Ag8SF6 (No. 148) by TASK -> calculated Eg^dir − Eg (TASK) 0.19 eV
Cr3Si4 (No. 139) by r²SCAN -> ρ_calc 5.49 g/cm3, formation energy with respect to competing phases 64 meV atom⁻¹, atomisation energy per atom 4.35 eV/atom, electronic DOS g(EF) 0.36 per eV per atom
SrNi2F6 (No. 162) by harmonic phonons (r2SCAN+U, with PBEsol+U's Born charges) -> lowest ω_opt(Γ) (r2SCAN+U, < 0 if imaginary) 104 cm⁻¹, highest Γ-point phonon frequency without LO-TO splitting (r2SCAN+U) 465 cm⁻¹, minimum phonon frequency over cell-doubling q-points calculated with r2SCAN+U (negative values indicate imaginary modes) 37 cm⁻¹, frequency of the most unstable phonon mode from r²SCAN+U (negative, or 0 if all modes are stable) 0 cm⁻¹, maximum phonon frequency ω_max calculated with r²SCAN+U 497 cm⁻¹, mean phonon wavenumber at the r²SCAN+U level 260 cm⁻¹
Cs5RbIn2Bi2As2 (C2/m), temperature: 300 by Boltzmann equation in PET-MAD, on a structure that the potential relaxed and DFT didn't -> mean lattice thermal conductivity κL at 300 K (BTE, machine learning potential) 0.24 W m-1 K-1, κph at 300 K along the most thermally conductive direction, from the BTE using a machine learning potential (MLP) 0.33 W m-1 K-1, lowest directional lattice thermal conductivity at 300 K from the Boltzmann transport equation with a machine-learning interatomic potential 0.16 W m-1 K-1, ratio of maximum to minimum directional lattice thermal conductivity at 300 K from the Boltzmann transport equation with a machine learning interatomic potential 2.10, mean lattice contribution to the thermal conductivity at 300 K with all elements monoisotopic (Boltzmann equation, machine-learnt potential) 0.24 W m-1 K-1, mean ratio of phonon linewidth to phonon frequency at 300 K from the Boltzmann equation with MLIP force constants 5.28 %
Cd3Ga2Si2As2P2S4 (No. 7) by r²SCAN -> mean atomic volume 22.9 Å³/atom
ScTi2B4C (No. 194) by r²SCAN -> ρ_calc 4.29 g/cm3, formation energy with respect to competing phases 2 meV atom⁻¹, atomisation energy per atom 6.72 eV/atom, electronic DOS g(EF) 0.21 per eV per atom
MnSiP5 (P-1) by r²SCAN -> net magnetization 0.00 μB per atom
Pd3GeO8 (No. 166) by r²SCAN -> mean atomic volume 12.5 Å³/atom
Ga2SbAs (Pmn21) by r2SCANh -> calculated direct band gap 0.63 eV, ρ_calc 5.48 g/cm3, formation energy with respect to competing phases 41 meV atom⁻¹; vs experiment: GaAs0.5Sb0.5 (alloy, F-43m): band gap = 0.81 eV
NiNb2O6 (No. 60) by r2SCAN+U -> mean atomic volume 11.2 Å³/atom; vs experiment: volume = 11.16 Å³/atom (diffraction)
TaC (P63/mmc) by r2SCAN+rVV10 -> ρ_calc 14.51 g/cm3, formation energy with respect to competing phases 7 meV atom⁻¹, atomisation energy per atom 8.74 eV/atom, electronic DOS g(EF) 0.25 per eV per atom; vs experiment: TaC (B1, Fm-3m): cohesive energy = 1635 kJ/mol; TaC (NaCl type, Fm-3m): density = 14.5 g/cm³ (X-ray density)
V2O5 (No. 62) by r2SCAN+rVV10 -> ρ_calc 3.49 g/cm3, formation energy with respect to competing phases 26 meV atom⁻¹, atomisation energy per atom 5.93 eV/atom; vs experiment: V2O5 (Pmmn): cohesive energy = 5.56 eV per atom; V2O5 (orthorhombic, Pmmn): density = 3.35 g/cm³ (theoretical density)
HgAl2GeAs4 (No. 121), temperature: 300, grain: 50 by r2SCAN+rVV10 -> lattice thermal conductivity along [001] at 300 K obtained by solving the BTE with r2SCAN force constants 5.40 W m-1 K-1, fraction of lattice thermal conductivity κL retained in 50 nm grains at 300 K in r2SCAN with van der Waals interactions 43 %
Zr2S3 (No. 166) by G₀W₀@r2SCAN -> G0W0 quasiparticle lifetime of electrons 2 eV above the Fermi level 3.8 fs, G₀W₀ IMFP for 2 eV electrons 1.1 nm, G₀W₀ IMFP for 5 eV electrons 0.5 nm, quasihole lifetime at 2 eV from one-shot GW 18.0 fs, G0W0 hole inelastic mean free path at 2 eV 5.4 nm
NbO(PO4) (No. 33) by r²SCAN -> E_f -2.65 eV/atom
Pb2MnO4 (No. 135) by r²SCAN -> mean atomic volume 15.4 Å³/atom; vs experiment: Pb2MnO4 (P-421c): volume = 14.98 Å³/atom (diffraction)
Hf3B2C2 (No. 166) by phonons alone in r2SCAN, at 300 K -> electron MFP at 300 K from r²SCAN 17.9 nm
Mg2Be8Se7S3(101) surface (No. 115) by r2SCAN+rVV10 -> γ_surf 0.84 J/m²
hambergite (Be2(BO3)(OH)) by r²SCAN -> high-frequency dielectric constant 2.54, lowest optical phonon frequency ω_opt(Γ) 89 cm⁻¹, frequency of the highest optical mode at the Γ point (LO–TO splitting included) 3601 cm⁻¹
Hf3Ru3SiAs2 (No. 189) by r²SCAN -> mean atomic volume 15.8 Å³/atom
Ti2Ta (I4/mmm), (103) surface by LDA -> γ_surf 2.01 J/m²
Pr2Co3Al9 (No. 63) by r²SCAN -> spin polarization P of the electric current (P < 0 for minority spin) 0.00 %, minimum directional plasma frequency 1.74 eV, largest principal value of the plasma frequency tensor 2.99 eV, ρλ 24.8 10⁻¹⁶ Ω m², (ρλ)_min (best transport axis) 17.7 10⁻¹⁶ Ω m², ρ0λ along the worst transport axis 49.7 10⁻¹⁶ Ω m²
Li2In3Sn3(132) surface (No. 44) by r²SCAN -> γ_surf 0.60 J/m²
BeCl2 (No. 198) by PBE0 (remark: without LO-TO splitting) -> ω_max(Γ) 763 cm⁻¹